Calculated properties

Tc4Fe3Ga2 (P-1, No. 2) | r²SCAN | bulk modulus B0: 208 GPa
SrScPt (P4/nmm, No. 129) | r²SCAN+rVV10 | shear modulus of elasticity: 13 GPa | Young's modulus of elasticity: 36 GPa
BaAl2O(BO3)2 (R32) | r²SCAN+rVV10 | theoretical E_gap: 5.1 eV [lab value: optical gap = 6.19 eV]
BaAu2SiSe4 (C222_1, No. 20) | HSE06 | theoretical minimum direct band gap: 1.90 eV | theoretical Eg^SOC: 1.53 eV
YZrMn4Ge4 (P4/mmm) | r²SCAN | minimum swap energy ΔE_swap over pairs of unlike atoms: -0.04 eV
Mg4GaAl3Cr4S16 (P2/m, No. 10) | r²SCAN | V/N: 19 Å³ per atom
(011)-oriented Ti2GeSi surface (P2_1/m, No. 11) | r²SCAN | workfunction: 4.1 eV
PrCrGe3 (P63/mmc) | r²SCAN (remark: 4f moments left out) | net spin moment: 0.0 μB/atom
Mo24InSi7 (Im-3, No. 204), In at infinite dilution | r²SCAN | dopant heat of solution ΔH_sol: 0.75 eV | E_sol(dopant) at the solubility limit: 0.82 eV | volume change per dopant atom: 7.7 Å3 | binding energy E_bind between a dopant atom and a vacancy: 0.20 eV
Tl16Hg7PtTe16 (P1, No. 1) | r²SCAN+rVV10 | ΔHf: -0.2 eV/atom
DyTiO3Cl (C2/m) | r²SCAN | shear modulus of elasticity: 44 GPa | Young's modulus of elasticity: 117 GPa
Ag16ScIn7B8S32 (I-4, No. 82) | HSE06 | V/N: 20 Å³ per atom
Li3Nb6O11 (P-3m1, No. 164) | r²SCAN | particle elongation (Gibbs–Wulff construction): 1 | flatness of the equilibrium crystal habit: 2.36 | Wulff area ratio A_{hkl}/A_total for the dominant form: 56 % | mean surface energy of the equilibrium morphology: 0.646 J/m² | energy of formation of a 5 nm nanocrystal: -2.435 eV/atom
Bi2SeS2 (R-3m, No. 166) | HSE06 | ΔHf: -0.3 eV/atom
Ca4Hf4O11 (Pm, No. 6), neutral Hf vacancy defect (VHf) | r²SCAN | net moment change per monovacancy (ΔM_vac): 0.00 μB
anatase TiO2 (I4_1/amd, No. 141) | HSE06 | theoretical E_gap: 3.6 eV [lab value: band gap = 3.25 eV (anatase)]
BaGa2GeS6 (P1), (110) surface | r²SCAN | surface energy σ: 0.5 J/m²
V3W6Mo2 (C2/m, No. 12) | r²SCAN | bulk modulus B0: 280 GPa
Ag24Mg7SnF48 (P-1, No. 2) | HSE06 | theoretical E_gap: 0.0 eV
ZrCo4Al (F-43m) | r²SCAN | largest local moment: 1.59 μB | spontaneous magnetization: 0.80 T | abs((N_↑ − N_↓)/(N_↑ + N_↓)) at EF: 51 % | FM stabilisation energy against the most favourable competing order: 43 meV per magnetic atom
(100)-oriented Ta4ZnB surface (P4/mcc, No. 124) | GGA-PBEsol | surface energy σ: 2.6 J/m²
GeV2O6 (P4_2/mnm, No. 136) | HSE06 | largest local moment: 0.80 μB | spontaneous magnetization: 0.00 T | FM stabilisation energy against the most favourable competing order: -9 meV per magnetic atom
CaSiO3 (Imma, No. 74) | HSE06 | ΔHf: -2.9 eV/atom [lab value: CaSiO3 (phase not stated): formation enthalpy = -378 kcal/mol, or -3.278 eV/atom (298 K)]
(111)-oriented Na3SbTe3 surface (P2_13, No. 198) | r²SCAN+rVV10 | surface energy σ: 0.4 J/m²